Computed values

| compound | symmetry | case | functional | remark | result | experiment |
|---|---|---|---|---|---|---|
| HfSiO4 | Cmmm | +2.4% biaxial strain in the (001) plane | DFT (PBE) | without LO-TO splitting | highest zone-center phonon frequency 782 cm-1 | unstrained HfSiO4 (I41/amd): highest zone-centre phonon = 1018 cm⁻¹ (Raman spectroscopy) |
| NaY2FeO6 | R-3 | - | DFT (LDA) | doubtful | hole mass (harmonic mean over directions) 0.891 m_e | - |
| Fe1 Nb1 O6 Pb2 | P4/mmm | shear strain of +4.5% between the [001] and [100] directions | DFT (PBEsol) | - | mean distance to the nearest neighbour 2.099 Å; shortest distance from Fe to its first shell of neighbours 1.977 Å; longest distance from Fe to its first shell of neighbours 1.982 Å | - |
| ordered Sn$_{0.5}$Si$_{0.5}$O$_2$ | I-4 | - | DFT (PBE) | without LO-TO splitting | highest zone-center phonon frequency 898 cm-1 | - |
| layered perovskite potassium tetrafluoromanganate(II) | - | - | PBE+U | - | largest spin moment on one atom 4.606 μB | ordered moment = 4.54 μB (K2NiF4 type, single crystal, for Mn, 4.2 K, neutron scattering) |
| PtNiGe2 | Pmn21 | - | DFT (r2SCAN) | - | lattice constant a 3.619 Å; lattice constant b 5.512 Å; lattice constant c 6.010 Å; density 11.05 g/cm³; mean distance to the nearest neighbour 2.424 Å; shortest distance from Ge to its first shell of neighbours 2.410 Å | - |
| hexagonal GST124 | R-3m | shear strain of +1.8% between the [11-20] and [1-100] directions | DFT (PBE) | - | energy relative to the unstrained cell 0.467 meV/atom; shear stress 0.263 GPa | - |
| 2H-silicon carbide | - | - | DFT (LDA) | - | volume 10 Å³/atom | volume = 10.34 Å³/atom (diffraction) |
| manganese mononitride (MnN) | I-4m2 | - | DFT (PBE) | - | density of states within about 0.4 eV of the Fermi level 0.880 states/eV per atom; largest spin moment on one atom 1.572 μB | MnN (theta-MnN, tetragonally distorted NaCl type, I4/mmm): ordered moment = 3.3 μB (for Mn, 300 K, neutron powder diffraction) |
| tetrataenite (NiFe) | - | - | PET-OMat-S (machine-learned potential) | - | shear modulus (Hill average) 85.11 GPa; Young's modulus (Hill average) 219.1 GPa; elastic constant C11 327.0 GPa; elastic constant C12 28.86 GPa; elastic constant C13 140.7 GPa; elastic constant C33 283.4 GPa | - |
| rocksalt strontium telluride | - | -1.5% isotropic strain within the (001) plane | HSE06@PBE | - | theoretical band gap 2.3 eV | unstrained SrTe (Fm-3m): smallest direct gap = 3.6 eV (optical spectroscopy) |
| Co4 Fe1 Pt3 | I4/mmm | - | PW91 | - | largest spin moment on one atom 2.937 μB | - |
| Cd1 O2 Sn1 | P4/nmm | - | DFT (LDA) | - | hole mass (harmonic mean over directions) 0.687 m_e | - |
| Al1 La2 O6 Ru1 | Fm-3m | - | DFT (PBEsol) | doubtful | net magnetic moment 0.1 μB/atom | - |
| ordered Mg$_{0.2}$Zn$_{0.8}$O | R3m | +2% biaxial (10-10) strain at constant perpendicular cell length | DFT (PBEsol) | - | mean distance to the nearest neighbour 1.996 Å; shortest distance from Zn to its first shell of neighbours 1.997 Å; longest distance from Zn to its first shell of neighbours 2.009 Å | - |
| rocksalt lead(II) selenide | - | - | RPBE | - | longitudinal speed of sound in a polycrystal 3.144 km/s; transverse speed of sound in a polycrystal 1.823 km/s; elastic Debye temperature 191.6 K | longitudinal speed of sound = 3200 m/s (300 K, ultrasonic pulse-echo), transverse speed of sound = 1.75 km/s (300 K, ultrasonic pulse-echo), Debye temperature = 138 K (cubic, single crystal) |